With rev-vdW-DF2, we obtain for ordered W0.5Mo0.5O3 (Pm, No. 6) (+2% biaxial strain parallel to (001)) a theoretical band gap of 1.65 eV.
With rev-vdW-DF2, we obtain for TaMoTe4 (P-6m2) (-2.4% biaxial strain in the (0001) plane) a theoretical band gap of 0.00 eV.
Calculations on CsPbBr3 (Pm-3m, No. 221) (with the lattice vectors of CsPbI3) with HSE06@PBE yield a theoretical band gap of 2.75 eV.
With PBE+D3(BJ), we obtain for Se (P3121) (at 1 GPa) a theoretical band gap of 0.33 eV. Experiment gives Se (hexagonal, P3121) at ambient pressure a band gap of 1.74 eV (300 K).
Calculations on spinel MgY2Se4 with PBE0 yield a theoretical band gap of 2.92 eV.
Calculations on KLaTe2 (R-3m, No. 166) (+1% axial strain in the [1-100] direction) with HSE06@PBE yield a theoretical band gap of 2.26 eV.
Calculations on ordered PbS0.5Se0.5 (R-3m, No. 166) with HSE06 yield a theoretical band gap of 0.92 eV. When PbS0.5Se0.5 (alloy, Fm-3m) is measured, the band gap is 0.33 eV (300 K).
With GGA-PBE, we obtain for AgCd2InS4 (Pmn21) a theoretical band gap of 0.80 eV.
Calculations on Ga2AsCl (Pmn2_1, No. 31) ((001)-plane biaxial strain: +2%, cell clamped out of plane) with HSE06@PBE yield a theoretical band gap of 1.25 eV.
Calculations on PbSi4C5 (R3m) (+1% uniaxial strain along [0001]) with GFN1-xTB (tight binding) yield a theoretical band gap of 1.32 eV.
Calculations on ordered Hf0.75Zr0.25O2 (P-4m2, No. 115) with LDA yield a theoretical band gap of 4.26 eV.
With r2SCAN+D3(BJ), we obtain for CuC5N3H4S (P21) a theoretical band gap of 1.47 eV.
With HSE06, we obtain for MgTiO3 (Cm) a theoretical band gap of 4.09 eV. In experiments on MgTiO3 (geikielite, R-3), the band gap is 3.7 eV.
With PBE+D3, we obtain for In2Si2O7 (C2/m) (+2.4% uniaxial strain along [100], other dimensions held) a theoretical band gap of 2.40 eV.
Calculations on beta-SiC with GGA-PBEsol yield a theoretical band gap of 1.25 eV. Measurements on it find a band gap of 2.2 eV (3C, bulk).
With GGA-PBEsol, we obtain for Ba2TiPbO6 (Amm2) a theoretical band gap of 0.69 eV.
Calculations on SrPbHf2O6 (P4/mmm) with TPSS yield a theoretical band gap of 3.30 eV.
Calculations on a sheet of WMoSSe3 with RPBE+SOC yield a theoretical band gap of 1.39 eV.
With HSE06@PBE, we obtain for Bi2STe2 (R3m) (at 1.5 GPa) a theoretical band gap of 0.86 eV. As measured, Bi2STe2 (R-3m) at ambient pressure has a band gap of 0.22 eV (polycrystal, from the Seebeck coefficient against temperature).
With GGA-PBE, we obtain for Pt3Ni4 (C2/m, No. 12) (spin-restricted) a theoretical band gap of 0.00 eV.
Calculations on ordered Ga0.5Al0.5N (P3m1, No. 156) (+1% biaxial strain parallel to (0001)) with r²SCAN yield a theoretical band gap of 3.10 eV.
With GGA-PBEsol, we obtain for Hf3Si3N8 (P-6, No. 174) (with the lattice vectors of Ge3Si3N8) a theoretical band gap of 1.17 eV.
Calculations on LuYCo4 (F-43m) (spins ferromagnetic) with GGA-PBE yield a theoretical band gap of 0.00 eV.
With HSE06@PBE, we obtain for Zn2SnGeO6 (R3) (+1% biaxial strain in the (0001) plane) a theoretical band gap of 3.23 eV.
Calculations on Cs2CdSnCl6 (P4/mmm, No. 123) with HSE06@PBE yield a theoretical band gap of 0.84 eV.
Calculations on CaH2 (P4_2/nmc, No. 137) (pressurized to 16 GPa) with r2SCAN0 yield a theoretical band gap of 1.43 eV.
With HSE06, we obtain for Mn2SnTiO6 (R3, No. 146) a theoretical band gap of 2.84 eV.
With B3LYP, we obtain for K2PbSnBr6 (P4/mmm, No. 123) (pressurized to 2 GPa) a theoretical band gap of 1.41 eV.
With GGA-PBEsol, we obtain for Al2NP (P3m1, No. 156) (+2.4% biaxial strain parallel to (0001)) a theoretical band gap of 0.00 eV.
Calculations on SnAs2Se4 (I-4m2, No. 119) with GGA-PBE yield a theoretical band gap of 0.00 eV.
Calculations on BaSrCa2Ti4O12 (I4/mmm) (+3% biaxial strain in the (001) plane, other dimensions held) with PBE0+D3(BJ)-ATM yield a theoretical band gap of 3.85 eV.
With HSEsol, we obtain for a two-dimensional crystal of Pb3Ge5S3Se5 (with the lattice vectors of Sn3Ge5S3Se5) a theoretical band gap of 1.06 eV.